Computed values

Compound; Space group; System; Functional; Result; experimental value
BN; Amm2; -; r²SCAN; calculated band gap 2.16 eV; BN (h-BN, P63/mmc): band gap 6.1 eV
LaTiOsO6; P4_2/m; -; r²SCAN; volume 12.9 Å³/atom; -
SrRe4P2; Cmmm; -; r²SCAN; magnetic moment 0.00 μB/atom; -
CsCu3S4; P6/mmm; -; r²SCAN+rVV10; "density 3.90 g/cm³; energy above competing phases 126 meV/atom; cohesive energy 3.61 eV/atom; states at Fermi level 0.68 per eV per atom"; -
CsCuO; I4/mmm; -; r²SCAN; volume 24.5 Å³/atom; CsCuO (Ama2): volume 25.60 Å³/atom (diffraction)
TiNi2Cd; Fm-3m; -; r²SCAN; "shear modulus 49 GPa; Young's modulus 133 GPa"; -
RbHgCl3; P6_3/mmc; -; r²SCAN+rVV10; volume 28.7 Å³/atom; -
Cu2SnBr6; Cm; -; r²SCAN+rVV10; volume 27.2 Å³/atom; -
Cu2MnTe2; P-3m1; -; r²SCAN+rVV10; magnetic moment 0.00 μB/atom; -
chalcopyrite LiAlTe2; -; -; an optimally tuned hybrid (PBE-based); "tuned share of exact exchange at short range 40.4 %; spread of the Wannier function that it's tuned on 2.79 Å²"; -
Ba2SeI2; Pnma; -; HSE; calculated least direct gap 2.94 eV; -
NiAuF4; P-1; -; r²SCAN+U; magnetic moment 0.17 μB/atom; -
Cs4NiAu2O2; I4/mmm; -; GGA-PBE; formation energy -0.76 eV/atom; -
spinel Co2TiO4; Fd-3m; -; r²SCAN+U; "density 5.06 g/cm³; energy above competing phases 33 meV/atom"; density 5.1 g/cm³ (cubic, 298 K)
MgGaSbTe; R3m; -; r²SCAN+rVV10; formation energy -0.55 eV/atom; -
CsVO2S; Pbcm; -; GGA-PBE; "density 2.81 g/cm³; energy above competing phases -11 meV/atom; cohesive energy 5.03 eV/atom"; -
TlAgTe; P4/nmm; -; r²SCAN; volume 29.7 Å³/atom; TlAgTe (Pnma): volume 27.63 Å³/atom (diffraction)
MnUO4; Imma; -; r²SCAN+U; formation energy -2.85 eV/atom; -
RbZnP; P63/mmc; -; r²SCAN+rVV10; formation energy -0.55 eV/atom; -
KYCd2Te4; C2/m; -; HSEsol; magnetic moment 0.00 μB/atom; -
Au2Ga2Bi; P-3m1; -; r²SCAN; bulk modulus 78 GPa; -
CsLa2CuSe4; Cmcm; -; HSE; calculated least direct gap 1.91 eV; -
FeF3; P2_1; -; r²SCAN+U; formation energy -2.60 eV/atom; FeF3 (trigonal, R-3c): formation enthalpy -1042 kJ/mol, or -2.7 eV/atom
AgFe2O4; P-1; -; r²SCAN; volume 12.8 Å³/atom; -
NaNbO3; Im-3; -; r²SCAN; formation energy -2.73 eV/atom; NaNbO3 (Pbcm): formation enthalpy -1315.9 kJ/mol (298 K)
CdInGaTe4; I-4; -; HSE06+D3; formation energy -0.43 eV/atom; -
MgVO3; P-1; nonmagnetic calculation; GGA-PBE; volume 10.2 Å³/atom; MgVO3 (Cmmm): volume 13.88 Å³/atom (diffraction)
AgS; P-3m1; -; r²SCAN+D4; formation energy 0.01 eV/atom; -
NiCrO(PO4); C2/c; pair: Cr Ni; PET-OMATPES scaled to r²SCAN+U, in a cluster expansion on structures that the potential relaxed and DFT didn't; "disordering temperature by a learned potential's cluster expansion, scaled to DFT 717 K; temperature of full disorder by a learned potential's cluster expansion, scaled to DFT 816 K; share of antisites at 1000 K by a learned potential's cluster expansion, scaled to DFT 50 %; ordering energy by a learned potential's cluster expansion, scaled to DFT 22 meV per atom"; -
HfMoO4(SeO3); P1; -; r²SCAN+D4; volume 16.2 Å³/atom; -
LaTlIn; P63/mmc; no spin; r²SCAN; formation energy -0.52 eV/atom; -
YCuOSe; P4/mmm; -; r²SCAN+rVV10; volume 16.5 Å³/atom; -